Computed values

HSE06 predicts that Y2CoGa3 (space group Cm, #8) (using the Y2CoSn3 cell parameters) has a calculated energy gap of 0.0 eV.
As measured, unstrained AlAs (F-43m) has a band gap of 2.15 eV (300 K). r2SCAN+D4 predicts that zinc-blende AlAs (space group F-43m, #216) (ε_biax = -1% in the (111) plane) has a calculated energy gap of 1.7 eV.
GGA-PBEsol predicts that Ba2IrCu (space group R3m) (+1.5% biaxial strain in the (0001) plane, other dimensions held) has a calculated energy gap of 0.0 eV.
BLYP predicts that Ti4AuC2S (space group P-6m2, #187) has a calculated energy gap of 0.0 eV.
GGA-PBEsol predicts that NbZr5C6 (space group P-3m1, #164) has a calculated energy gap of 0.0 eV.
GW (G₀W₀@r2SCAN) predicts that LiAgGa2S4 (space group I-42m, #121) has a calculated energy gap of 2.9 eV.
RS-DDH gives SrCaS2O8 (space group R-3, #148) a calculated energy gap of 10.1 eV.
HSE06 predicts that Zr2N2O (space group I4/mmm, #139) ((001) biaxial strain, ε∥ = +1.6%, ε⊥ = 0) has a calculated energy gap of 2.6 eV.
MS0 gives LaPtGe2Si (space group I4mm, #107) a calculated energy gap of 0.0 eV.
HISS+SOC gives Ga2Si (space group C2/m) (on the lattice of Ga2Al) a calculated energy gap of 0.0 eV.
In the lab, PdBi2 (phase not stated) shows a band gap of 0 eV (a metal, no gap). HSE06 predicts that PdBi2 (space group Cmce, #64) has a calculated energy gap of 0.0 eV.
In the lab, MgGeO3 (Pbca) shows an optical gap of 5.68 eV (polycrystal, 295 K, diffuse reflectance). GGA-PBEsol gives post-perovskite MgGeO3 (space group Cmcm) a calculated energy gap of 2.8 eV.